Simulation summary

Formula	Symmetry	System	Method	Result	observed
B$_{2}$H$_{7}$Li	Cc	-	DFT-PBE	crystallographic density D$_{x}$ 0.59 g/cc; decomposition energy (negative if stable) 47 meV atom⁻¹; cohesive energy E$_{c}$ 3.20 eV/atom	-
Hg$_{8}$MnPd	I4mm	-	DFT-r2SCAN	maximum local magnetic moment 4.22 μ_B; magnetic polarization J 0.00 T; absolute value of the spin polarization at E$_{F}$ 0.0 %; E(lowest non-FM order) − E(FM) -74 meV per magnetic atom	-
InNa$_{2}$S$_{4}$Tl	I$\bar{4}$	-	DFT-r2SCAN	crystallographic density D$_{x}$ 3.77 g/cc; decomposition energy (negative if stable) 20 meV atom⁻¹; cohesive energy E$_{c}$ 3.19 eV/atom	-
Ag$_{3}$IrO$_{4}$	P$\bar{1}$	-	DFT-r2SCAN	cell volume per atom 13.7 Å3/atom	-
CdCl2-type cobalt(II) chloride	-	-	r2SCAN+U+rVV10	maximum local magnetic moment 2.67 μ_B; magnetic polarization J 0.00 T; E(lowest non-FM order) − E(FM) -1 meV per magnetic atom	ordered moment = 3.1 μB (rhombohedral, for Co, neutron diffraction)
Yb3Hf2O7	Cmc21	-	DFT-HSE06	heat of formation -3.31 eV/atom	-
zinc silicon arsenide	P$\bar{4}$m2	-	DFT-r2SCAN	heat of formation -0.23 eV/atom	ZnSiAs2 (I-42d): formation enthalpy = -0.241 eV/atom
strontium disilicide	P6/mmm	-	DFT-r2SCAN	heat of formation -0.36 eV/atom	SrSi2 (I41/amd): formation enthalpy = -120.9 kJ/mol (298 K, Knudsen effusion mass spectrometry and weight loss)
NiTa	P4/mmm	-	DFT-r2SCAN	magnetization M 0.00 μB per atom	-
Li$_{5}$Mn$_{4}$O$_{10}$	P1	-	r2SCAN+U	heat of formation -2.11 eV/atom	-
HfSeTe	P3m1	-	DFT-r2SCAN	cell volume per atom 29.6 Å3/atom	-
Cs$_{2}$HNiO$_{5}$P	P2$_{1}$/m	-	DFT-r2SCAN	heat of formation -1.91 eV/atom	-
MnTi2Cl6	P-3m1	-	r2SCAN+U+rVV10	heat of formation -1.80 eV/atom	-
Sc3SiC4	Immm	no spin	DFT-r2SCAN	elastic shear modulus 145 GPa; modulus of elasticity in tension 346 GPa	-
spinel cobalt ferrite	-	-	DFT-HSE06	cell volume per atom 10.7 Å3/atom	-
barium manganese arsenide	I4/mmm	-	r2SCAN+rVV10	crystallographic density D$_{x}$ 5.75 g/cc; decomposition energy (negative if stable) -183 meV atom⁻¹; cohesive energy E$_{c}$ 4.05 eV/atom	-
Ca$_{3}$MnNiO$_{6}$	R$\bar{3}$c	-	DFT-r2SCAN	calculated energy gap 2.22 eV	-
α-AlF3	R-3c	-	DD-RSH-CAM	calculated energy gap 15.49 eV	band gap = 11.0 eV (approximate value)
Mg$_{5}$MnNiO$_{8}$	Immm	-	DFT-PBE	heat of formation -2.08 eV/atom	-
Cl$_{6}$CrCs$_{2}$In	Fm$\bar{3}$m	double counting: following, kelvin: 600	PBEsol+DMFT at 600 K, paramagnetic	largest dynamically screened local magnetic moment along a single axis in the paramagnetic phase (DMFT) 3.3 μ_B	-
Co$_{3}$O$_{5}$	P$\bar{1}$	-	PBE+U	cell volume per atom 9.1 Å3/atom	-
CrCsF$_{3}$	P3$_{1}$21	-	DFT-r2SCAN	heat of formation -2.86 eV/atom	-
Fe$_{3}$Mn	P4/mmm	-	DFT-r2SCAN	magnetization M 0.00 μB per atom	-
orthorhombic AuN3Tm4	Cmcm	-	DFT-r2SCAN	crystallographic density D$_{x}$ 12.07 g/cc; decomposition energy (negative if stable) 68 meV atom⁻¹; density of states at the Fermi level 0.25 per eV per atom	-